As measured, Fe (fcc, Fm-3m) has a saturation moment per atom of 2.5 μB (film, metastable fcc, epitaxial, high-spin, lattice constant 3.65 A).
Task: estimate the PBE result for gamma-iron (remark: not the ground state).
Answer: magnetization M 1.0 μB/atom

Q: What does r2SCAN give for BaPbTi<sub>2</sub>O<sub>6</sub> (P4/mmm) (constrained to the BaPbSn<sub>2</sub>O<sub>6</sub> lattice) (remark: doubtful)?
A: The reciprocal of the direction-averaged inverse hole effective mass is 1.591 m_e.

Q: What does LDA+U give for CuMnO<sub>2</sub> (P-1) (at p = 2.5 GPa)?
A: The magnetization M is 0.0 μB/atom.

Task: estimate the PBE+D3(BJ) result for HfVS<sub>4</sub> (P-6m2) (NM calculation).
Answer: length of lattice vector a 3.341 angstrom, unit-cell edge length c 11.64 angstrom, volumetric mass density 5.279 g/cc and mean nearest-neighbour (NN) spacing 2.450 angstrom

Measurements on SiC (3C, F-43m) find a smallest direct gap of 6.0 eV (298 K).
Q: What does GW (G0W0 from PBE) give for 6H-silicon carbide (P6<sub>3</sub>mc) (initial symmetry P63mc, configuration 2)?
A: The calculated lowest direct bandgap is 4.086 eV.

Task: estimate the PBE+D3(BJ) result for CuGaCl<sub>4</sub> (P2/m).
Answer: calculated lowest direct bandgap 0.726 eV

Task: estimate the PBE result for RhPt3O8 (P2/m).
Answer: volumetric mass density 10.31 g/cc, mean nearest-neighbour (NN) spacing 2.010 angstrom, length of lattice vector a 4.602 angstrom, b 3.160 angstrom, unit-cell edge length c 9.041 angstrom and angle between the a and c axes of the conventional cell 90.11 deg

Q: What does PET-MAD-S 1.6 (machine-learned potential) give for Al3P2As (Pmm2) (+1.2% shear strain between [001] and [100])?
A: The frequency of the lowest Γ-point optical mode (negative values denote imaginary frequencies) is 76.77 cm^-1.

Task: estimate the PBEsol result for CdHgZr2S6 (R32) (-0.8% biaxial strain in the (0001) plane) (remark: doubtful).
Answer: reciprocal of the direction-averaged inverse hole effective mass 0.621 m_e

When NiSi (Pnma) is measured, the volume is 12.09 Å³/atom (diffraction).
Task: estimate the PBE result for orthorhombic nickel monosilicide (Pnma).
Answer: V/N 12 Å^3/atom

Q: What does PBE give for Sr2HfRuO6 (I4/m) (+2.25% shear strain between [110] and [001]) (remark: doubtful: the cells may differ in a second way, such as a distortion that only some of them made, so their differences needn't come from the stated change)?
A: The mean nearest-neighbour (NN) spacing is 2.127 angstrom, the min. O–1NN distance is 1.997 angstrom and the largest O–ligand distance in the first coordination shell is 2.072 angstrom.

Task: estimate the PET-MAD-S 1.6 (machine-learned potential) result for Hg<sub>10</sub>SSe<sub>8</sub>Te (Cm).
Answer: V/N 30 Å^3/atom

Q: What does r2SCAN give for SrAl2TiO6 (P4/mmm) (on the lattice of SrAl2HfO6)?
A: The mean nearest-neighbour (NN) spacing is 1.967 angstrom and the average Ti-site bond length (12 nearest neighbors) is 2.483 angstrom.

Q: What does PBE give for BaSrZr<sub>2</sub>O<sub>6</sub> (Amm2) (under biaxial strain of -3% in the (010) plane)?
A: The length of lattice vector a is 8.154 angstrom, the b is 6.072 angstrom, the unit-cell edge length c is 5.779 angstrom, the volumetric mass density is 5.843 g/cc, the mean nearest-neighbour (NN) spacing is 2.199 angstrom and the min. O–1NN distance is 2.017 angstrom.

Task: estimate the r2SCAN result for VNb<sub>2</sub>CN<sub>2</sub> (P3m1).
Answer: calculated bandgap energy 0.0 eV

Experiment gives FeAs2 (Pnnm) a volume of 15.24 Å³/atom (diffraction).
Task: estimate the PET-MAD-S 1.6 (machine-learned potential) result for löllingite (iron diarsenide).
Answer: V/N 15 Å^3/atom

Task: estimate the PBE result for Pb2SnTiO6 (Pmm2).
Answer: formation energy from the elements -1.8 eV per atom

Task: estimate the PET-OMAD-S (machine-learned potential) result for Al<sub>3</sub>B<sub>5</sub>C (Amm2) (under biaxial strain of +1.5% in the (001) plane).
Answer: strain energy 5.148 meV per atom and average of the two in-plane principal stresses (tension taken as positive) 6.302 GPa

Q: What does LDA give for SnSi2O6 (C2)?
A: The volumetric mass density is 3.720 g/cc, the mean nearest-neighbour (NN) spacing is 1.654 angstrom, the length of lattice vector a is 9.034 angstrom, the b is 4.770 angstrom, the unit-cell edge length c is 5.611 angstrom and the angle between the a and c axes of the conventional cell is 90.62 deg.

In the lab, unstrained MnCl2 (scacchite, R-3m) shows a density of 2.977 g/cm³ (298 K, specific gravity).
Q: What does rev-vdW-DF2 give for manganese dichloride (C2/m) ([100] axis strained uniaxially by -1%)?
A: The length of lattice vector a is 6.244 angstrom, the b is 3.658 angstrom, the unit-cell edge length c is 5.790 angstrom, the volumetric mass density is 3.160 g/cc, the mean nearest-neighbour (NN) spacing is 2.518 angstrom and the min. Cl–1NN distance is 2.518 angstrom.

Q: What does PBEsol give for Zn<sub>3</sub>SSe<sub>2</sub> (I-4m2) ([001] axis strained uniaxially by -2%) (remark: without LO-TO splitting)?
A: The highest phonon wavenumber at q = 0 (without LO–TO splitting) is 294 cm^-1.

Task: estimate the rigid-ion Morse (force field) result for zinc metastannate (C2/m) ([010] axis strained uniaxially by +2.4%).
Answer: strain energy 4.926 meV per atom and applied uniaxial stress (σ > 0 for tension) 5.369 GPa

Q: What does PBE give for calcite-type nickel(II) carbonate (AFM stacking of FM (0001) layers)?
A: The magnetization M is 0.0 μB/atom.

Task: estimate the LDA result for WTaS<sub>3</sub>Te (P3m1).
Answer: V/N 19 Å^3/atom